Computed values

HgIn (R-3m) by RPBE => a_hex 3.751 Å, c (hexagonal axes) 14.447 Å
layered hexagonal AlN alloyed with Ca and Hf (4.17% and 4.17% of the cation sublattice, respectively), flat layers imposed, stress-free, one quasi-random Al44Ca2Hf2N48 cell by DFT-LDA (remark: not checked against measurements) => unit-cell edge length a 3.323 Å, c-axis length 4.162 Å
YNiAl₃ (Pnma), axes b < a < c by r2SCAN meta-GGA => lattice parameter along the a axis 8.121 Å, b 4.029 Å, unit cell dimension c 10.609 Å; vs measured: a = 8.153 Å (polycrystal, X-ray powder diffraction, on the paper's own axes)
rock-salt SnAs (Fm-3m) by RPBE => lattice parameter along the a axis 5.8544 Å; vs measured: a = 5.727 Å (NaCl type)
rutile TiO2 with 1 Sc for Ti and 1 Ta for Ti in 16 formula units, lowest arrangement found, stress-free, space group Fmm2, the ideal rutile cell's axes a ≤ b by r2SCAN+rVV10 (remark: not checked against measurements; its symmetry isn't settled) => unit-cell edge length a 4.605 Å, b 4.605 Å, cell length c 2.975 Å, formula-unit volume 31.55 Å3, largest absolute difference between a cell angle and 90° 0.1 degrees
yttrium-doped Ga₀.₇₅Sc₀.₂₅N, rocksalt phase, doping level 8.33% of cation sites, stress-free, one quasi-random Ga32Sc12Y4N48 cell by r2SCAN+rVV10 (remark: not checked against measurements) => unit-cell edge length a 4.362 Å
polar orthorhombic (Pca21) HfO₂ with Ba on 3.12% of the cation sites and compensating vacancies on 1.56% of the O sites, (001) film at -3% biaxial strain, one quasi-random Hf31BaO63 cell by DFT-LDA (remark: not checked against measurements) => unit-cell edge length a 5.046 Å, lattice parameter b 4.829 Å, c-axis length 5.133 Å
La-substituted AlN (layered hexagonal, no buckling allowed, 16.7 cation% La in total, packed plane by plane into adjoining basal planes), stress-free, Al40La8N48 cell by GGA-PBEsol (remark: not checked against measurements) => unit-cell edge length a 3.479 Å, c-axis length 4.479 Å
defective SrTiO₃ (perovskite, 4 f.u. cell, 1 Sr vacancy + 1 O vacancy), lowest arrangement found, stress-free, space group P1, pseudocubic axes a ≤ b ≤ c by GGA-PBEsol (remark: not checked against measurements) => unit-cell edge length a 3.794 Å, b 3.936 Å, cell length c 3.953 Å, formula-unit volume 59.03 Å3, average inter-octahedral bond angle at the shared anions 159.6 degrees, largest absolute difference between a cell angle and 90° 0.3 degrees
Lu-doped wurtzite GaN with Lu on 33.3% of cation sites, (0001) film at -2% biaxial strain, one quasi-random Ga32Lu16N48 cell by r2SCAN+rVV10 (remark: not checked against measurements) => unit-cell edge length a 3.291 Å, c-axis length 5.372 Å
polar orthorhombic (Pca21) Hf0.5Zr0.5O2 with Y on 6.25% of the cation sites and Ta on 6.25% of the cation sites, (001) film at +2% biaxial strain, one quasi-random Hf14Zr14Y2Ta2O64 cell by r2SCAN meta-GGA (remark: not checked against measurements) => unit-cell edge length a 5.378 Å, lattice parameter b 5.162 Å, c-axis length 5.036 Å
Gd-doped wurtzite GaN with Gd on 8.33% of cation sites, (0001) film at -3% biaxial strain, one quasi-random Ga44Gd4N48 cell by GGA-PBEsol (remark: not checked against measurements) => unit-cell edge length a 3.142 Å, c-axis length 5.332 Å
Hf₀.₅Zr₀.₅O₂ in the polar orthorhombic Pca2_1 phase, (101) film at +1% biaxial strain, one quasi-random Hf16Zr16O64 cell by r2SCAN+rVV10 (remark: not checked against measurements) => unit-cell edge length a 5.253 Å, lattice parameter b 5.090 Å, c-axis length 5.067 Å
polar orthorhombic (Pca21) ZrO₂ with Mg on 3.12% of the cation sites and compensating vacancies on 1.56% of the O sites, (001) film at +2% biaxial strain, one quasi-random Zr31MgO63 cell by r2SCAN+rVV10 (remark: not checked against measurements) => unit-cell edge length a 5.367 Å, lattice parameter b 5.160 Å, c-axis length 5.037 Å
rock salt AlN with Zn on 16.7% of the cation sites and V on 8.33% of the cation sites, stress-free, one quasi-random Al36Zn8V4N48 cell by GGA-PBEsol (remark: not checked against measurements) => unit-cell edge length a 4.105 Å
L21 YAu₂In by RPBE => lattice parameter along the a axis 7.080 Å; vs measured: a = 6.893 Å (diffraction)
Zr₅Ge₃ (P6₃/mcm) by r2SCAN meta-GGA => lattice parameter along the a axis 8.083 Å, unit cell dimension c 5.616 Å; vs measured: a = 7.99 Å
planar-constrained hexagonal h-AlN with 33.3% of the cations replaced by In, clamped to the wurtzite phase's (0001) plane at +1% biaxial strain, one quasi-random Al32In16N48 cell by GGA-PBEsol (remark: not checked against measurements) => unit-cell edge length a 3.279 Å, c-axis length 4.818 Å
Pd₂Al (Pnma), axes b < a < c by r2SCAN meta-GGA => lattice parameter along the a axis 5.419 Å, b 4.076 Å, unit cell dimension c 7.792 Å
wurtzite AlN co-doped with Zn (8.33% of cation sites) and Si (8.33% of cation sites), (0001) film at +1% biaxial strain, one quasi-random Al40Zn4Si4N48 cell by GGA-PBEsol (remark: not checked against measurements) => unit-cell edge length a 3.140 Å, c-axis length 4.966 Å
polar orthorhombic (Pca21) HfO₂ with Ti on 6.25% of the cation sites, (111) film at -3% biaxial strain, one quasi-random Hf30Ti2O64 cell by GGA-PBEsol (remark: not checked against measurements) => unit-cell edge length a 5.148 Å, lattice parameter b 4.946 Å, c-axis length 4.978 Å
charge-compensated Al/Ti co-doped polar orthorhombic ZrO₂ (Pca2_1) with Al on 12.5% and Ti on 6.25% of cation sites and vacancies on 3.12% of O sites, stress-free, one quasi-random Zr26Al4Ti2O62 cell by r2SCAN+rVV10 (remark: not checked against measurements) => unit-cell edge length a 5.255 Å, lattice parameter b 4.993 Å, c-axis length 5.072 Å
polar orthorhombic (Pca21) ZrO₂ with Sr on 3.12% of the cation sites and compensating vacancies on 1.56% of the O sites, (111) film at 0% biaxial strain, one quasi-random Zr31SrO63 cell by GGA-PBEsol (remark: not checked against measurements) => unit-cell edge length a 5.266 Å, lattice parameter b 5.057 Å, c-axis length 5.093 Å
HfO₂ (polar orthorhombic, Pca2_1) with Zr on 75% of cation sites, dopants filling adjacent cation planes in turn, the planes perpendicular to the orthorhombic c axis of the polar phase, stress-free, Zr24Hf8O64 cell by DFT-LDA => unit-cell edge length a 5.206 Å, lattice parameter b 5.006 Å, c-axis length 5.022 Å